| Formula | Symmetry | System | Functional | Remark | Result | lab value |
|---|---|---|---|---|---|---|
| Pt6TiSi2 | #174 | -2% (0001) biaxial strain | PBE | - | volume 15.2 Å³ per atom | - |
| Nb2AsP | #44 | -1.5% (001) biaxial strain | LAK | - | density of states within about 0.2 eV of the Fermi level 0.148 states/eV per atom | - |
| GeC3Si6 | Cm | +1% biaxial strain in the (001) plane | PET-OMat-S (machine-learned potential) | - | volume 14.6 Å³ per atom | - |
| PdSe | P63/mmc | - | PBEsol | - | volume 17.9 Å³ per atom | PdSe (P42/mbc): volume = 19.50 Å³/atom (153 K, diffraction) |
| ZnBi2O6 | P42/mnm | +3% biaxial strain in the (001) plane | PBE | - | energy relative to the unstrained cell 11.06 meV/atom; mean in-plane stress, positive in tension 4.506 GPa | - |
| Pt2GeSi | P21/m | +2.25% shear strain between [010] and [001] | LDA | - | theoretical band gap 0.00 eV | - |
| Ti7Cu3Al4 | P4mm | -1% biaxial strain in the (001) plane | MACE-MPA-0 (machine-learned potential) | - | energy relative to the unstrained cell 1.172 meV/atom; mean in-plane stress, positive in tension -1.234 GPa | - |
| In3GaSe3S | #156 | +1.5% (0001) biaxial strain | PBE+D3(BJ) | - | volume 27.8 Å³ per atom | - |
| Fe3Ni5 | #25 | -1% (001) biaxial strain | PBE | - | longest distance from Ni to its first shell of neighbours 2.610 Å; strain normal to the (001) plane 0.832 % | - |
| MoSn3S8 | #166 | - | PBEsol | - | density of states within about 0.4 eV of the Fermi level 0.482 states/eV per atom | - |
| zinc-blende GaP | #216 | at the lattice parameters of AlP | HSE06 | - | theoretical smallest direct gap 2.921 eV | unstrained GaP (zincblende, F-43m): smallest direct gap = 2.78 eV (300 K, at zone centre) |
| B1 ZrN | - | - | PBE | - | density of states within about 0.4 eV of the Fermi level 0.316 states/eV per atom | - |
| WTi2SnS8 | #12 | -1% uniaxial deformation along [001] | GFN1-xTB (tight binding) | - | density of states within about 0.4 eV of the Fermi level 0.595 states/eV per atom; energy relative to the unstrained cell 0.554 meV/atom; uniaxial stress, positive in tension -0.719 GPa | - |
| Ge9C | #8 | +3% (010) biaxial strain, out-of-plane dimension fixed | GFN1-xTB (tight binding) | - | density of states within about 0.2 eV of the Fermi level 0.040 states/eV per atom; energy relative to the unstrained cell 20.06 meV/atom; mean in-plane stress, positive in tension 4.614 GPa | - |
| HfSi5N8 | #6 | - | vdW-DF-C09 | doubtful | mean electron mass 0.95 electron masses | - |
| BiSbTe3 | - | freestanding sheet, +1.5% in-plane uniaxial strain perpendicular to the shortest lattice vector | TPSS | - | ionization potential 5.18 eV | - |
| W3SnS8 | #187 | - | PBE+D3(BJ) | - | volume 18.4 Å³ per atom | - |
| ScInN2 | Pmm2 | +1.5% biaxial strain in the (001) plane | PBEsol | - | longest distance from N to its first shell of neighbours 2.341 Å; strain normal to the (001) plane -0.846 % | - |
| Sr2ZrSnO6 | #12 | - | PBEsol | doubtful | hole mass (harmonic mean over directions) 2.117 m_e | - |
| Mn5FeSn2 | #38 | at 10 gigapascals | PBEsol | - | net moment 1.17 μB per atom | - |
| Li4MnCo3O8 | #166 | - | r2SCAN | - | largest spin moment on one atom 2.849 μB | - |
| InGaO3 | #140 | at 2.5 gigapascals | PET-OMat-S (machine-learned potential) | - | volume 11.1 Å³ per atom | InGaO3 (P63/mmc) at ambient pressure: volume = 11.42 Å³/atom (diffraction) |
| PbSiBi2 | #160 | - | PBEsol | - | energy of formation 0.38 eV per atom | - |
| CsYMoWO8 | #156 | - | PBE | - | bulk modulus 19 GPa | - |